Simulation summary

With r2SCAN+rVV10, we obtain for Ba2HfNbO6 (No. 123) a largest local moment of 0.40 Bohr magnetons, a saturation magnetization of 0.08 T, a modulus of the electron spin polarization P(EF) of 51 % and an energy advantage of parallel spin alignment over the best alternative arrangement of 25 meV per magnetic atom.
Calculations on K2Mn2AsP (P4mm) with DFT-r2SCAN yield a largest local moment of 3.98 Bohr magnetons, a saturation magnetization of 0.00 T and an energy advantage of parallel spin alignment over the best alternative arrangement of -410 meV per magnetic atom.
With DFT-r2SCAN, we obtain for KFeS2 (C2/c) a largest local moment of 3.24 Bohr magnetons, a saturation magnetization of 0.00 T and an energy advantage of parallel spin alignment over the best alternative arrangement of -563 meV per magnetic atom. In experiments on it, the ordered moment is 2.43 μB (for Fe).
With r2SCAN+rVV10, we obtain for CdNiBr4 (No. 166) (remark: the magnetic order is undecided) a largest local moment of 1.55 Bohr magnetons, a saturation magnetization of 0.15 T and an energy advantage of parallel spin alignment over the best alternative arrangement of 0.0 meV per magnetic atom.